Crystal  Symmetry  Case  Functional  Remark  Result  observed
MgAl2Sb2Te  Imm2  -  r²SCAN+rVV10  -  shear modulus 23 GPa; Young's modulus 60 GPa  -
(100) CuPS surface  Pnma  -  r2SCAN  -  work function 4.39 eV  -
BeTe  P4$_{2}$/mnm  -  HSE06 with spin-orbit coupling  -  excess of the least direct gap over the band gap by HSE06 with spin-orbit coupling 0.27 eV; narrowing of HSE06's band gap by spin-orbit coupling 0.31 eV  -
Hf2PS2  P63/mmc  -  r²SCAN+rVV10  -  formation energy -1.61 eV/atom  -
CdZr$_{4}$N$_{3}$  P6$_{3}$/mmc  -  r2SCAN  -  magnetic moment 0.00 μB/atom  -
TaNbWOs  F-43m  -  r2SCAN  -  volume 16.3 Å³/atom  -
CsReO$_{4}$  Pbcn  -  r²SCAN+rVV10  -  shear modulus 5 GPa; Young's modulus 13 GPa  -
BN  R3m  -  r²SCAN+rVV10  -  volume 5.9 Å³/atom  BN (F-43m): volume = 5.91 Å³/atom (diffraction)
(211) Ge$_{2}$TeS$_{3}$ surface  I$\bar{4}$  -  r2SCAN  perhaps lowered by a distortion  surface energy 0.39 J/m2  -
(001) Zr$_{4}$TiAgIn$_{2}$ surface  I4/mcm  -  r2SCAN  -  work function 3.81 eV  -
ZnAl$_{2}$SiN$_{4}$  Cmc2$_{1}$  -  r2SCAN  -  magnetic moment 0.00 μB/atom  -
olivine-type Ca$_{2}$SiSe$_{4}$  -  -  r2SCAN  -  density 3.55 g/cm³; energy above competing phases -1 meV/atom; cohesive energy 4.26 eV/atom  -
SrLa$_{4}$Al$_{6}$O$_{16}$  Pm  -  r2SCAN  -  density 5.45 g/cm³; energy above competing phases 112 meV/atom; cohesive energy 6.56 eV/atom  -
Zr$_{4}$GaSb  P$\bar{6}$m2  -  r2SCAN  -  shear modulus 60 GPa; Young's modulus 153 GPa  -
W$_{2}$IrN  P$\bar{6}$m2  -  r2SCAN  -  density 18.98 g/cm³; energy above competing phases 40 meV/atom; cohesive energy 7.31 eV/atom; states at Fermi level 0.45 per eV per atom  -
Ti2W2N5  P-3m1  -  r2SCAN  -  volume 10.4 Å³/atom  -
Ac2TeS2  P-3m1  -  r²SCAN+rVV10  -  magnetic moment 0.00 μB/atom  -
IrB  P$\bar{6}$m2  -  r2SCAN  -  density 15.67 g/cm³; energy above competing phases 46 meV/atom; cohesive energy 6.87 eV/atom; states at Fermi level 0.41 per eV per atom  -
Lu$_{4}$Sn$_{3}$O$_{12}$  P$\bar{1}$  -  a search for surface states (r²SCAN)  may differ on a face or cut of like energy  calculated part of the gap that surface states fill 0.38 eV; calculated reach of filled surface states into the gap 0.38 eV; calculated reach of empty surface states into the gap 0.00 eV  -
Sc4Zr3WN8  R-3m  -  PBEsol  -  formation energy -1.83 eV/atom  -
TiTa3C4  Pm-3m  (100) surface  r2SCAN  on the TiTaC2 side of (100), O next to Ta, H to C and Ta  barrier to splitting adsorbed H2O in r2SCAN 0.49 eV; transition-state energy for splitting H2O in r2SCAN -0.2 eV  -
Pb$_{2}$Sc$_{6}$N$_{3}$S$_{2}$  P$\bar{3}$m1  -  r2SCAN  -  magnetic moment 0.05 μB/atom  -
Ti$_{2}$ON  R$\bar{3}$m  -  r2SCAN  -  shear modulus 139 GPa; Young's modulus 353 GPa  -
Ca$_{3}$PbSe$_{3}$S  Pm$\bar{3}$m  -  r²SCAN+rVV10  -  magnetic moment 0.00 μB/atom  -
Pt$_{14}$CuGe  P2/m  -  r2SCAN  -  density 19.77 g/cm³; energy above competing phases 39 meV/atom; cohesive energy 5.54 eV/atom; states at Fermi level 1.33 per eV per atom  -
Nd$_{3}$Au$_{3}$Sb$_{4}$  I$\bar{4}$3d  -  HSE06  4f levels left out  calculated band gap 0.88 eV  -
Zr$_{3}$Fe$_{3}$SiP$_{2}$  P$\bar{6}$2m  -  r2SCAN  -  volume 14.8 Å³/atom  -
Ruddlesden–Popper K$_{2}$La$_{2}$Ti$_{3}$O$_{10}$  -  -  r2SCAN  -  shear modulus 60 GPa; Young's modulus 154 GPa  -
(0001) Hf$_{5}$Tl$_{2}$B$_{8}$ surface  P$\bar{6}$m2  -  r2SCAN  -  surface energy 0.38 J/m2  -
Zn3BeTe4  P63mc  -  HSE06 with spin-orbit coupling  -  excess of the least direct gap over the band gap by HSE06 with spin-orbit coupling 0.00 eV; narrowing of HSE06's band gap by spin-orbit coupling 0.32 eV  -
VW5Ir2Pt4  I-4m2  -  r2SCAN  -  formation energy -0.29 eV/atom  -
K2Ca3Pt9P7  P-6  -  r²SCAN+rVV10  -  calculated band gap 0.00 eV  -